Simulation summary

Measurements on PtSi (Pnma) find a = 5.577 Å (diffraction, on the paper's own axes) and a density of 12.394 g/cm³ (MnP type, X-ray density). At the r2SCAN meta-GGA level, MnP-type platinum silicide shows a length of lattice vector a of 5.617 Å, a lattice parameter b of 3.613 Å, a c-axis length of 5.943 Å, a density ρ of 12.29 g/cm³, a mean nearest-neighbor separation of 2.416 Å and a mean bond length at the Pt site for 10-fold coordination of 2.679 Å.
At the DFT (PBEsol) level, a Si-on-Ga substitution (next to 4 Bi and 4 Ga) in BiGa3 (P4mm) (1 of 24 replaced) shows a length of lattice vector a of 4.010 Å, a c-axis length of 5.421 Å, an average of the 8 shortest interatomic distances from the doping site of 2.884 Å and a relative variation of the volume per atom of -0.259 %.
According to r2SCAN meta-GGA, a W-on-Mo substitution in MoTa5 (P-3m1) (1 of 6 replaced) has a length of lattice vector a of 4.633 Å, a c-axis length of 5.682 Å, an average of the 8 shortest interatomic distances from the doping site of 2.828 Å and a relative variation of the volume per atom of 0.017 %.
At the r2SCAN meta-GGA level, a Co-on-Pt substitution in PtFe2 (Fd-3m) (1 of 8 replaced) shows a length of lattice vector a of 6.756 Å, an average of the 16 shortest interatomic distances from the doping site of 2.809 Å and a relative variation of the volume per atom of -0.957 %.
According to r2SCAN+D3(BJ), P substituting for Se (site 3 of 3) in Sb4Se3 (C2/m) (1 in 18) has a length of lattice vector a of 7.100 Å, a lattice parameter b of 4.099 Å, a c-axis length of 27.02 Å, an average of the 3 shortest interatomic distances from the doping site of 2.652 Å and a relative variation of the volume per atom of -1.074 %.
At the r2SCAN+D3(BJ) level, P substituting for Se (3-fold site) in Se2Cl (C2/m) (1 in 24) shows a length of lattice vector a of 12.78 Å, a lattice parameter b of 3.574 Å, a c-axis length of 7.473 Å, an average of the 3 shortest interatomic distances from the doping site of 2.334 Å and a relative variation of the volume per atom of -0.898 %.
According to r2SCAN meta-GGA, a La-on-Y substitution in Au3YCa2 (C2/m) (1 of 4 replaced) has a length of lattice vector a of 5.094 Å, a lattice parameter b of 15.42 Å, a c-axis length of 3.610 Å, an average of the 8 shortest interatomic distances from the doping site of 3.157 Å and a relative variation of the volume per atom of 1.524 %.
At the r2SCAN meta-GGA level, a Zn-on-Li substitution in Ti2ScLiO6 (Pmc21) (1 of 4 replaced) shows a length of lattice vector a of 7.494 Å, a lattice parameter b of 5.097 Å, a c-axis length of 5.362 Å, an average of the 4 shortest interatomic distances from the doping site of 1.984 Å and a relative variation of the volume per atom of 0.890 %.
According to r2SCAN meta-GGA, a Ga-on-Al substitution in cryolite (sodium hexafluoroaluminate) (1 of 4 replaced) has a length of lattice vector a of 5.370 Å, a lattice parameter b of 5.610 Å, a c-axis length of 9.391 Å, an average of the 6 shortest interatomic distances from the doping site of 1.892 Å and a relative variation of the volume per atom of 1.165 %.
At the HSE06 hybrid DFT level, TiLi2N2 (P-3m1) shows a length of lattice vector a of 3.049 Å, a c-axis length of 5.363 Å, a density ρ of 3.451 g/cm³, a mean nearest-neighbor separation of 1.985 Å and a minimum distance between any two atoms of 1.958 Å.
At the rVV10 level, a Sb-on-Ge substitution (site 3 of 3) in Ge3Bi2Te6 (P1) (1 of 9 replaced) shows a length of lattice vector a of 4.383 Å, a lattice parameter b of 4.382 Å, a c-axis length of 21.77 Å, an average of the 3 shortest interatomic distances from the doping site of 3.008 Å and a relative variation of the volume per atom of 0.721 %.
According to r2SCAN meta-GGA, a Ge-on-Sn substitution in SnIn2Rh2 (P4/mbm) (1 of 6 replaced) has a length of lattice vector a of 6.933 Å, a c-axis length of 3.858 Å, an average of the 4 shortest interatomic distances from the doping site of 2.484 Å and a relative variation of the volume per atom of -0.673 %.
According to r2SCAN meta-GGA, a Pt-on-Ir substitution (site 2 of 2) in Ir3Ru (I4/mmm) (1 of 24 replaced) has a length of lattice vector a of 3.829 Å, a c-axis length of 7.664 Å, an average of the 12 shortest interatomic distances from the doping site of 2.726 Å and a relative variation of the volume per atom of 0.231 %.
At the r2SCAN meta-GGA level, ordered CoGa0.2Al0.8 (P4/mmm) shows a length of lattice vector a of 2.828 Å, a c-axis length of 14.13 Å, a density ρ of 6.940 g/cm³, a mean nearest-neighbor separation of 2.447 Å and a minimum distance between any two atoms of 2.445 Å.
According to r2SCAN meta-GGA, bismuth vanadate (BiVO4) (Pnna) has a length of lattice vector a of 5.754 Å, a lattice parameter b of 11.06 Å and a c-axis length of 4.889 Å.
According to r2SCAN meta-GGA, a sheet of Mo2SSe2Te has a length of lattice vector a of 3.342 Å, a lattice parameter b of 5.770 Å and a vertical height h between the lowest and highest atoms of 3.578 Å.
According to r2SCAN meta-GGA, Ta3TiC2Sn2 (P3m1) has a length of lattice vector a of 3.239 Å, a c-axis length of 13.64 Å, a density ρ of 11.42 g/cm³, a mean nearest-neighbor separation of 2.370 Å and a minimum distance between any two atoms of 2.151 Å.
At the r2SCAN meta-GGA level, SrLaSi3 (Cmcm) shows a length of lattice vector a of 4.610 Å, a lattice parameter b of 25.56 Å and a c-axis length of 4.048 Å.
At the r2SCAN meta-GGA level, Zn13Al2 (R-3m) shows a length of lattice vector a of 7.084 Å and a c-axis length of 17.21 Å.
At the r2SCAN meta-GGA level, Hg substituting for Bi in Bi2Si3O9 (P63/m) (1 in 4) shows a length of lattice vector a of 6.732 Å, a c-axis length of 9.746 Å, an average of the 3 shortest interatomic distances from the doping site of 2.295 Å and a relative variation of the volume per atom of -0.855 %.
According to DFT (PBEsol), a Se-on-Br substitution in europium hydride bromide (EuHBr) (P4/nmm) (1 of 8 replaced) has a length of lattice vector a of 4.057 Å, a c-axis length of 6.958 Å, an average of the 9 shortest interatomic distances from the doping site of 3.069 Å and a relative variation of the volume per atom of -1.414 %.
According to r2SCAN meta-GGA, Bi3Mg4 (I-43d) has a length of lattice vector a of 8.986 Å.
According to DFT (PBEsol), an Al-on-Zn substitution (next to 2 Ga and 1 Zn) in Ga2Zn4Ba3 (C2/m) (1 of 12 replaced) (remark: doubtful: the cells may differ in a second way, such as a distortion that only some of them made, so their differences needn't come from the stated change) has a length of lattice vector a of 12.41 Å, a lattice parameter b of 4.411 Å, a c-axis length of 9.092 Å, an average of the 3 shortest interatomic distances from the doping site of 2.546 Å and a relative variation of the volume per atom of 1.385 %.
According to r2SCAN meta-GGA, Zr2Ba2O5 (P4/mmm) has a length of lattice vector a of 4.204 Å and a c-axis length of 8.313 Å.
According to r2SCAN meta-GGA, MoBa3O6 (R-3) has a length of lattice vector a of 10.30 Å and a c-axis length of 12.00 Å.
At the HSE06+D3 level, a B-on-Sb substitution in α-antimony telluride (1 of 14 replaced) shows a length of lattice vector a of 4.234 Å, a c-axis length of 31.20 Å, an average of the 6 shortest interatomic distances from the doping site of 3.138 Å and a relative variation of the volume per atom of -0.107 %.
According to r2SCAN meta-GGA, Sc substituting for Ni in LaNiO3 (R-3c) (12.5% Sc) has a length of lattice vector a of 5.496 Å, a c-axis length of 13.17 Å, an average of the 6 shortest interatomic distances from the doping site of 2.041 Å and a relative variation of the volume per atom of 1.969 %.
According to DFT (PBEsol), a (100) film of Al3Ag4 (~11 Å thick ({211} of the parent cubic lattice)) has a length of lattice vector a of 2.866 Å, a lattice parameter b of 7.147 Å, a mean nearest-neighbor separation of 2.690 Å and a vertical height h between the lowest and highest atoms of 9.719 Å.
At the DFT (PBEsol) level, Br substituting for Fe (4-fold site) in Fe3O4 (Fd-3m) (1 in 12) shows a length of lattice vector a of 8.239 Å, an average of the 4 shortest interatomic distances from the doping site of 2.260 Å and a relative variation of the volume per atom of 7.251 %.
When Ti4O5 (I4/m) is measured, a = 6.632, c = 4.156 Å (tetragonal, phase stable below 720 C, X-ray diffraction). According to r2SCAN meta-GGA, Ti4O5 (I4/m) has a length of lattice vector a of 6.595 Å and a c-axis length of 4.144 Å.
According to r2SCAN meta-GGA, ScYCS (R3m) has a length of lattice vector a of 3.591 Å and a c-axis length of 18.40 Å.
According to r2SCAN meta-GGA, a Sn-on-As substitution (next to 3 Ga and 1 In) in Ga3InAs2Sb2 (Cm) (dopant: Sn, 12.5%) has a length of lattice vector a of 14.13 Å, a lattice parameter b of 4.264 Å, a c-axis length of 7.410 Å, an average of the 4 shortest interatomic distances from the doping site of 2.655 Å and a relative variation of the volume per atom of 1.219 %.